{"formula": "caesium manganese bromide", "sg": "#194", "case": "biaxially strained by -1% in the (0001) plane", "xc": "PBEsol+U", "remark": "not the ground state", "calculated VBM–CBM gap [eV]": 2.96}
{"formula": "pentacene", "sg": "#2", "xc": "vdW-DF-C09", "remark": "doubtful: it relaxed to a cell whose proportions differ from the given one's by over 8%", "calculated VBM–CBM gap [eV]": 0.25, "measured": "optical gap 1.78 eV (10 K, reflectance and transmission)"}
{"formula": "Ca2CdPBi", "sg": "#36", "case": "ε = -2.25% along [100], all other strain components zero", "xc": "GW (G0W0 from r2SCAN)", "calculated VBM–CBM gap [eV]": 0.94}
{"formula": "HfPdNiAl", "sg": "#216", "xc": "HISS", "calculated VBM–CBM gap [eV]": 0.00}
{"formula": "V5Ru4Ir", "sg": "#123", "xc": "LAK", "calculated VBM–CBM gap [eV]": 0.00}
{"formula": "LaMn2GeSi", "sg": "#107", "xc": "MS-PBEl", "calculated VBM–CBM gap [eV]": 0.00}
{"formula": "Ga2Al4Sb5P", "sg": "#156", "xc": "HSE12", "calculated VBM–CBM gap [eV]": 0.84}
{"formula": "Ir3Si2", "sg": "#164", "case": "biaxially strained by +2% in the (0001) plane", "xc": "hybrid DFT (HSE06)", "calculated VBM–CBM gap [eV]": 0.00}